| compound | space group | system | theory | remark | ionization potential [eV] | expt. |
|---|---|---|---|---|---|---|
| 2H-tungsten telluride | P63/mmc | sheet, 2 layers | PBE+SOC | - | 4.42 | - |
| K6Cl5Br (110) surface | P2/m | 7.9 Å film | DFT-HSE06 | - | 6.26 | - |
| 1T-hafnium disulphide | - | sheet, 1 layer | HSE06@PBE | - | 6.89 | - |
| Ruddlesden-Popper Ba2ZrS4 (100) surface | - | 4.9 Å film | DFT-PBEsol | - | 4.80 | - |
| K3Na2Cl5 | Immm | (100) surface, 8.3 Å film | DFT-PBEsol | - | 5.89 | - |
| BAlN2 | - | (11-20) film, about 9 Å thick (on the ordered crystal's own axes), with Sb for the outermost Al | optB88-vdW | - | 5.03 | - |
| GaAl2P3 | - | (010) film, about 12 Å thick ({110} on the underlying cubic axes), with As for the outermost P | RPBE+D3 | - | 5.26 | - |
| KMgAs (11-20) surface | P63mc | 6.7 Å film | HSE06@PBE | - | 4.19 | - |
| Cs4CdAsP (11-20) surface | R3m | 9.3 Å film | DFT-r2SCAN | - | 2.47 | - |
| ScAgP2S6 | P-31c | sheet, 2 layers | PBE+D3(BJ) | - | 6.10 | - |
| orthorhombic lithium indium selenide (010) surface | - | 8.6 Å film | PBE0@PBE | - | 7.06 | - |
| RbTlO | P4/nmm | (100) surface, 5.1 Å film | HSE06@PBE | - | 4.29 | - |
| InGaSSe | R3m | sheet, 2 layers | PBE+D3(BJ) | doubtful | 6.18 | - |
| ZrSn2S3Se3 | Cm | sheet, 2 layers | rev-vdW-DF2 | doubtful | 5.88 | - |
| Bi3SbSe3Te3 | Pm | sheet, 2 layers | DFT-HSE06 | - | 5.36 | - |
| GaAl4As5 | Imm2 | (100) surface, 4.0 Å film | DFT (LDA) | - | 5.74 | - |
| Sr2TiSnO6 | I4/m | (100) surface, 11.2 Å film | DFT-PBEsol | - | 6.32 | - |
| bulk Janus 3R-MoSSe | - | sheet, 1 layer | PW91 | doubtful | 6.04 | - |
| Na2ClBr (11-20) surface | R-3m | 11.9 Å film | PBE+D4 | - | 6.05 | - |
| sphalerite-type cadmium selenide (110) surface | - | 4.4 Å film | MS2 | - | 5.86 | CdSe (wurtzite, P63mc): ionisation energy 6.62 eV ((110) face, photothreshold) |
| InAl2P2As (100) surface | Imm2 | 8.0 Å film | PBE+D3(BJ) | - | 5.43 | - |
| PtSSe | - | sheet | DFT-PBEsol | doubtful | 6.31 | - |
| SnS2 (tin(IV) sulfide) | Fd-3m | (001) face, 10.3 Å film | LAK | - | 6.26 | SnS2 (2H polytype, hexagonal layered, P-3m1): ionisation energy 6.44 eV (single crystal, (001) face, 300 K, XPS valence band and secondary electron cut-off) |
| MgZnO2 (11-20) surface | P3m1 | 4.9 Å film | PBE+D3(BJ) | - | 5.71 | - |